α-quartz GeO2 (P3_221, No. 154) by GGA-PBE => ΔH_f -1.5 eV atom⁻¹ [experiment: formation enthalpy -550 kJ/mol, or -1.9 eV/atom (298 K, thermochemical tables)]
beta-LiPb (Pm-3m), -3.6% uniaxial strain along [110] by r²SCAN => electronic DOS in a window of about ±0.2 eV centered on the Fermi energy 0.326 states/eV per atom, mean carrier speed at the Fermi energy 14.44 10⁵ m/s, strain energy 2.063 meV atom⁻¹, axial stress under uniaxial loading (tensile positive) -1.736 GPa
face-centered cubic Ir by GGA-PBE => bulk elastic modulus 349 GPa [experiment: bulk modulus 326 GPa (powder, synchrotron XRD in diamond anvil cell)]
monoclinic SnZrS4 (P2/m, No. 10), +2% [001] uniaxial strain, lateral dimensions fixed by HSE => theoretical minimum direct band gap 1.234 eV